Computed values

- La2BiTe (lanthanum bismuth telluride) (Cmme), +0.75% (001) biaxial strain: PET-OMat-S (machine-learned potential) mean atomic volume 36 A^3/atom
- InF3 (indium fluoride) (R-3c), -3% (0001) biaxial strain: MACE-MPA-0+D3(BJ) (machine-learned potential) mean atomic volume 15 A^3/atom [observed: unstrained InF3 (R-3c): volume = 15.19 Å³/atom (diffraction)]
- Ta-Co-Ti compound TaCo6Ti5 (Cmmm), at a pressure of 10 GPa: SevenNet-l3i5 (machine-learned potential) mean atomic volume 13 A^3/atom
- Cr-Ir compound CrIr3 (Pm-3m), under uniaxial strain of -0.75% in the [111] direction: TPSS mean atomic volume 14 A^3/atom
- Y5ScNi2Zn4 (C2/m): HSE12s mean atomic volume 21 A^3/atom
- Ag2ZnSiSSe3 (Cm), Cm order with 67% unlike pairs: DFT (PBEsol) mean atomic volume 23 A^3/atom
- Nb-W-Mo compound Nb4W2Mo3 (P-3m1), -0.5% (0001) biaxial strain: PET-OMat-S (machine-learned potential) mean atomic volume 17 A^3/atom
- PbF4 (lead fluoride) (I-43m), at a pressure of 2 GPa: CHGNet 0.3.0+D3(BJ) (machine-learned potential) mean atomic volume 14 A^3/atom [observed: PbF4 (I4/mmm) at ambient pressure: volume = 14.48 Å³/atom (diffraction)]
- NiSr3As2O9 (P-3m1): DFT (PBEsol) mean atomic volume 11 A^3/atom
- PmPo (Fm-3m): DFT (PBEsol) mean atomic volume 32 A^3/atom [observed: volume = 32.16 Å³/atom (diffraction)]
- BaVF6 (barium vanadium fluoride) (R-3m): DFT (r2SCAN) mean atomic volume 14 A^3/atom
- Mg-Pd-Al compound MgPd5Al4 (P4/mmm): DFT (LDA) mean atomic volume 14 A^3/atom
- Sr-Zn-Sn compound SrZn4Sn (F-43m): DFT (PBEsol) mean atomic volume 20 A^3/atom
- Fe-Ni compound Fe2Ni (P-3m1): DFT (PBEsol) mean atomic volume 11 A^3/atom
- CuTeAsSe (R3m): hybrid DFT (HSE06) mean atomic volume 26 A^3/atom
- BaVO3 (Pm-3m): DFT (PBEsol) (remark: doubtful) mean atomic volume 12 A^3/atom